Within revPBE, a (11-20) slab of InLiAsCl (R3m, #160) (8.4 Å slab) is found to have an ionization energy of 4.94 eV. Within r²SCAN, TiPS3 (R-3, #148) is found to have a computed E_gap of 0.00 eV. Within GGA-PBEsol, a Se_I center in RbCs3Br2I2 (R-3m, #166) (on 1 of 8 sublattice sites) (remark: doubtful) is found to have a largest local spin magnetic moment μ_spin of 0.782 Bohr magnetons. As measured, bulk NbLiO3 (R3c) has a smallest direct gap of 3.8 eV (single crystal, optical absorption). Within vdW-DF2, a (10-11) slab of ilmenite NbLiO3 (8.7 Å slab) is found to have a computed direct gap Eg,dir of 3.636 eV. A neutral V_S center (next to 2 Nb and 1 W) in a sheet of ReWNbS6 (27-atom host supercell) was studied in LDA, where its CBM depth below vacuum equals 4.83 eV. A (11-20) slab of Sr2N (R-3m, #166) (9.6 Å slab) was studied in GGA-PBE, where its average nearest-neighbor distance equals 2.434 Å, its slab thickness between the outermost nuclei equals 7.766 Å and its shortest nearest-neighbor distance equals 2.346 Å. Measurements on SnO2 (P42/mnm) find a band gap of 3.6 eV (0 K). Within HSEsol, cassiterite (SnO2) is found to have a computed E_gap of 2.33 eV. A Pb_Sb center (next to 2 Se and 4 Te) in SnGeSb2Se2Te3 (Cm, #8) (dopant: Pb, 25%) was studied in GGA-PBEsol, where its a-axis lattice constant equals 13.27 Å, its b equals 5.957 Å, its c equals 9.342 Å, its average distance from the impurity site to the 6 nearest atoms equals 3.065 Å and its ΔV_atom/V_atom equals 0.734 %. ZnCu5 (P-3m1, #164) was studied in BLYP (remark: doubtful: it includes the strain energy of another functional's geometry), where its E_form equals 0.03 eV per atom. Within LDA, a Nb_Ta center in MoTaC2 (P-6m2, #187) (on 1 of 9 sublattice sites) is found to have an a-axis lattice constant of 2.930 Å, a c of 5.633 Å, an average distance from the impurity site to the 6 nearest atoms of 2.243 Å and a ΔV_atom/V_atom of -0.010 %. FeCoB (Pbcm) was studied in MACE-MPA-0 (machine-learned potential), where its E_form equals -0.30 eV per atom. A Sn_Si center (next to 2 Pd, 4 Pt and 2 Si) in PdPtSi2 (Pmc2_1, #26) (ε_biaxial = +2.4%, strain plane (010) in the ordered-cell basis, Sn doping level 6.25%) was studied in rSCAN, where its electronic density of states near the Fermi level (within about 0.4 eV) equals 0.256 states/eV per atom. Within GGA-PBEsol, the (101) surface of SrCu2As2 (I4/mmm) (7.7 Å film) is found to have an average nearest-neighbor distance of 2.519 Å, a slab thickness between the outermost nuclei of 6.730 Å and a shortest nearest-neighbor distance of 2.322 Å. Experimentally, bulk CaF2 (Fm-3m) has a smallest direct gap of 12.1 eV (far-UV reflectance). A (010) slab of CaF2 (Pmc2_1, #26) (12.5 Å slab) was studied in HSE06@PBE, where its computed direct gap Eg,dir equals 8.025 eV. Experiment gives TiAl2O5 (Cmcm) a Young's modulus of 13 GPa and a Poisson's ratio of 0.2. Within GGA-PBEsol, pseudobrookite-type TiAl2O5 is found to have a hole conductivity effective mass (directional harmonic mean) of 1.028 m_0, a G_Hill of 99.16 GPa, an E_VRH of 254.2 GPa, a Poisson's ratio (Voigt–Reuss–Hill average) of 0.282, a polycrystalline longitudinal sound velocity of 9.372 km s⁻¹ and a transverse sound velocity vt of the polycrystalline aggregate of 5.168 km s⁻¹. A (11-20) slab of TiZrN2 (P-6m2, #187) (9.2 Å slab) was studied in LDA, where its electronic density of states near the Fermi level (within about 0.2 eV) equals 0.533 states/eV per atom. Within GGA-PBEsol, a (100) slab of Si3CGe2 (Imm2, #44) (7.2 Å slab) is found to have an average nearest-neighbor distance of 2.028 Å, a slab thickness between the outermost nuclei of 6.118 Å and a shortest nearest-neighbor distance of 1.797 Å. Within GGA-PBEsol, a Ge_Si center (site 1 of 2) in ZrHfSi2O8 (I-4m2, #119) (on 1 of 6 sublattice sites) is found to have an a-axis lattice constant of 6.605 Å, a c of 6.020 Å, an average distance from the impurity site to the 4 nearest atoms of 1.732 Å and a ΔV_atom/V_atom of 1.263 %. Within GGA-PBEsol, a (110) slab of RhNb (P4/mmm, #123) (4.0 Å slab) is found to have a surface energy per unit area of 2.68 J/m². Within GGA-PBEsol, Ni2Pd3VSi3 (Amm2, #38) is found to have an E_form of -0.51 eV per atom. A neutral V_Mn center in ilmenite-type SnMnO3 (R-3, #148) (40-atom host supercell) was studied in r²SCAN, where its net spin magnetisation per cell equals 3 Bohr magnetons and its largest local spin magnetic moment μ_spin equals 4.149 Bohr magnetons. A (010) slab of Ge2STe (Cm, #8) (9.9 Å slab) was studied in GGA-PBEsol, where its surface energy per unit area equals 0.37 J/m². Within r²SCAN, a (110) slab of VHfO4 (I4_1md, #109) (7.1 Å slab) is found to have an ionization energy of 5.22 eV. Within MACE-MPA-0+D3(BJ) (machine-learned potential), HgBaO2 (R-3m, #166) is found to have an E_form of -1.77 eV per atom.